DFT results

Mn6RuPdN2 in P4/mmm, +1.5% biaxial strain in the (001) plane by DFT (PBE) (remark: doubtful) -> calculated bandgap 0.0 eV
Ca$_2$FeSbO$_6$ in P2$_1$/m, at 4.5 GPa by DFT (PBEsol) (remark: not the ground state) -> calculated bandgap 0.0 eV
AuAgSn$_2$ in P$\bar{3}$m1, at the lattice parameters of AuInSn$_2$ by DFT (PBEsol) -> calculated bandgap 0.0 eV
Zn$_2$Ge$_2$N$_3$Cl$_3$ in R3 by HSE06@PBE -> calculated bandgap 2.5 eV
BiTaO4 in P-4m2 by WC -> calculated bandgap 1.0 eV; vs experiment: BiTaO4 (phase not stated): band gap 2.7 eV
paraelectric LiTaO$_3$, at 4 GPa by AM05 -> calculated bandgap 3.2 eV; vs experiment: LiTaO3 (R3c) at ambient pressure: band gap 4.7 eV
C in R-3m, +1% uniaxial strain along [1-100], other dimensions held by vdW-DF2 -> calculated bandgap 0.0 eV; vs experiment: unstrained C (diamond, Fd-3m): band gap 5.5 eV
TiZr$_2$Ta$_5$Si$_4$ in Cmm2, uniaxial ε_[010] = -3%, ε$_⊥$ = 0 by DFT-LDA -> calculated bandgap 0.0 eV